Simulation summary

tetragonal HgLi2SiTe4 (space group No. 121) by G₀W₀@r2SCAN (with r2SCAN's spin-orbit coupling added) => theoretical direct QP gap (G₀W₀+SOC) 1.72 eV, theoretical ΔE_g (direct minus fundamental, SOC-corrected G0W0) 0.00 eV
W2N3 (space group P63/mmc) by r2SCAN => net spin moment 0.0 μB/atom
monoclinic MoW2N5 (space group No. 8) by r2SCAN => V/N 10 Å³ per atom
K6MgSi8 (space group I-42m) by HSE06 => theoretical E_g 0.6 eV
monoclinic Ga3AuO6 (space group No. 10) by r2SCAN => density 6.75 g cm⁻³, energy above the convex hull of competing phases 33 meV atom⁻¹, energy of cohesion 4.47 eV atom⁻¹
wollastonite-type calcium metagermanate by r2SCAN => V/N 14 Å³ per atom [experiment: volume 14.31 Å³/atom (diffraction)]
SrMnO2 (space group Pca21) by r2SCAN => theoretical minimum direct band gap 1.42 eV
tetragonal Co3ZrGe3 (space group No. 139) by r2SCAN => heat of formation -0.2 eV atom⁻¹
monoclinic Ir6Ge (space group No. 12) by r2SCAN => V/N 15 Å³ per atom
orthorhombic Pt3MoP5 (space group No. 29) by r2SCAN+rVV10 => V/N 16 Å³ per atom
trigonal GaFeN2 (space group No. 156) by r2SCAN => μ₀M (noncollinearity allowed) 0.00 T, m_net per magnetic atom (spins free to rotate) 0.00 Bohr magnetons
orthorhombic WAlLa2N5 (space group No. 61) by the learned potential PET-OMATPES, at its own relaxed structure and not DFT's => MLIP-relaxed volume 13.55 Å³ per atom, ML-potential energy of formation for structures optimised with the same potential -1.319 eV atom⁻¹, MLIP energy above competing phases (MLIP-relaxed structures) 143 meV atom⁻¹